Within r2SCAN meta-GGA, the antiperovskite Rb₃AuO(310) surface (Pm3̄m, no. 221) is found to have a surface energy per unit area of 0.25 J m⁻².
CsNaCdS₂ (I4̄m2, no. 119) was studied in AFQMC on cohesion (against r2SCAN), where its auxiliary-field quantum Monte Carlo correction to the cohesive energy equals 0.04 eV atom⁻¹.
Within r2SCAN+rVV10, the (110) surface of Ag2ZnSiTe4 (I-4) is found to have a surface energy per unit area of 0.56 J m⁻².
Ti₄CN₃ (C2/m, no. 12) was studied in a Pourbaix diagram (r2SCAN, with tabulated energies of ions and oxides), where its fraction of non-O, non-H atoms dissolved or released as gas at pH 0 and 0 V equals 100 %, its volume ratio of oxygen-containing solid products to the parent phase at pH 0 and 0 V equals 0.0 and its ΔG_pbx (pH 0, 0 V) equals 1.29 eV atom⁻¹.
PdTe₅ (P2/m, no. 10) was studied in r2SCAN meta-GGA, where its shear modulus equals 18 GPa and its Young's modulus of elasticity equals 47 GPa.
Ta₃AlC (Cmcm, no. 63) was studied in r2SCAN meta-GGA, where its bulk modulus B equals 220 GPa.
Zr₃TaC₄ (Pm3̄m, no. 221) was studied in PBEsol+DMFT at 600 K with a fixed double counting, where its smaller of the magnetic-ion shares of the valence and conduction band edge states in DMFT, taken as 0 when no gap exists or a wide band sets it equals 0.00 %.
β-VTeO4 (P21/c) was studied in r2SCAN+U, where its density equals 4.95 g/cm³ and its energy relative to competing phases equals 10 meV/atom.